Calculated properties

Task: estimate the PBE0 result for KLiO₄Se (Imm2) (F-43m site ordering).
Answer: theoretical band gap 6.59 eV

Task: estimate the r2SCAN+D3(BJ) result for C10Br22 (P-1) (remark: doubtful: the cells may differ in a second way, such as a distortion that only some of them made, so their differences needn't come from the stated change).
Answer: lowest optical phonon at the zone centre (negative if imaginary) 13.48 cm⁻¹

Q: What does GGA-PBEsol give for Ta₂Pt₂AlIn intermetallic (P-4m2)?
A: The bulk modulus is 184 GPa.

Task: estimate the PET-MAD-S 1.6 (machine-learned potential) result for Al6AsP5 (Cm) (+1% uniaxial strain along [001]).
Answer: volume 21.0 Å³ per atom

Q: What does vdW-DF give for NiCu6Al7 (P2/m) (remark: doubtful)?
A: The density of states within about 0.4 eV of the Fermi level is 0.238 states/eV per atom.

Task: estimate the GGA-PBEsol result for the strontium potassium fluoride SrK₆F₈ (R-3).
Answer: volume 18.8 Å³ per atom

Q: What does PET-OMat-S (machine-learned potential) give for CoGePt₃Si₃ (Pm)?
A: The formation energy is -0.57 eV per atom.

Q: What does GGA-PBEsol give for RbKNaP (P63mc)?
A: The volume is 31.4 Å³ per atom.

Task: estimate the r²SCAN result for the niobium iridium silicide NbIrSi (Pnma).
Answer: formation energy -0.93 eV per atom

Q: What does PBEsol+DMFT give for CaCu₃Ge₃O₁₂Si (R-3)?
A: The largest lasting moment of a d shell in the paramagnet is 0.861 μB and the largest instantaneous moment of a d shell is 0.939 μB.

Task: estimate the WC result for LuGa₂Al₂ intermetallic (I4/mmm).
Answer: density of states within about 0.2 eV of the Fermi level 0.389 states/eV per atom

Q: What does LDA give for MgPbPd₄SnY (C2/m) (at p = 10 GPa)?
A: The theoretical band gap is 0.00 eV.

Task: estimate the MGGAC result for C₂CaO₆Sn (R-3).
Answer: hole mass (harmonic mean over directions) 3.174 m_e

Q: What does SG4 give for HgScAu intermetallic (P-62m)?
A: The volume is 19.6 Å³ per atom.

Task: estimate the MS0 result for AsO₆ScTi₂ (R3).
Answer: theoretical band gap 0.00 eV

Q: What does GGA-PBEsol give for Y3FeMg5 (P-62m) (on the lattice of Y3FeIn5)?
A: The mean distance to the nearest neighbour is 2.837 Å and the mean distance from the Mg site to its first shell of neighbours is 3.122 Å.

Q: What does HSE06+BSE give for the magnesium cadmium zinc selenide Mg₂Cd₂ZnSe₅ (P1) (at the lattice parameters of Mg₂Cd₂ZnS₅)?
A: The refractive index at 589 nm with excitons is 2.705.

Task: estimate the optB88-vdW result for PtNi₂Cu₂Al₅ intermetallic (P4mm).
Answer: density of states within about 0.2 eV of the Fermi level 0.305 states/eV per atom

Q: What does GGA-PBEsol give for Sr4O2TeSe (Amm2)?
A: The formation energy is -2.26 eV per atom.

Q: What does MGGAC give for the titanium gallium nitride Ti₃GaN₂ (P6₃/mmc) (at p = 2.5 GPa)?
A: The density of states within about 0.4 eV of the Fermi level is 0.462 states/eV per atom.

Task: estimate the GGA-PBEsol result for Sc2Al3BN6 (R3).
Answer: volume 10.6 Å³ per atom

Q: What does r²SCAN give for Rb₄CdZnSn₂ intermetallic (C2/m)?
A: The bulk modulus is 14 GPa.

Q: What does GGA-PBEsol give for ordered ZnS₀.₇₅Se₀.₂₅ (P-4m2)?
A: The formation energy is -0.77 eV per atom.

Task: estimate the GGA-PBEsol result for MgScHf intermetallic (I4mm) (remark: without LO-TO splitting).
Answer: highest zone-center phonon frequency 242 cm⁻¹

Task: estimate the SevenNet-0 (machine-learned potential) result for L12 Fe₃Ga.
Answer: volume 12.2 Å³ per atom
Experimentally, it has a volume of 12.45 Å³/atom (diffraction).

Task: estimate the GGA-PBEsol result for NbW2S2Se4 (P3m1).
Answer: density of states within about 0.2 eV of the Fermi level 0.363 states/eV per atom

Task: estimate the rVV10 result for Bi4Te2S (R-3m).
Answer: theoretical band gap 0.00 eV

Q: What does GGA-PBEsol give for In₄N₃P (Cc)?
A: The volume is 17.6 Å³ per atom.

Q: What does TASK give for Al₂SSe₂ (Immm) (remark: doubtful)?
A: The hole mass (harmonic mean over directions) is 0.513 m_e.

Q: What does r²SCAN give for TiFe2In (P4/mmm) (spins up-down-up-down) (remark: doubtful)?
A: The energy relative to the parallel start is 161.4 meV per Fe atom.

Q: What does r²SCAN give for YHfNi2 (P4/mmm) (on the lattice of YHfIr2)?
A: The mean distance to the nearest neighbour is 2.802 Å and the mean distance from the Ni site to its 13 nearest neighbours is 3.004 Å.

Q: What does GGA-PBEsol give for CGe₆PbSi₆ (Cm) ((001) plane strained biaxially by +1%, remaining dimensions unchanged)?
A: The energy relative to the unstrained cell is 2.340 meV/atom and the mean in-plane stress, positive in tension is 1.855 GPa.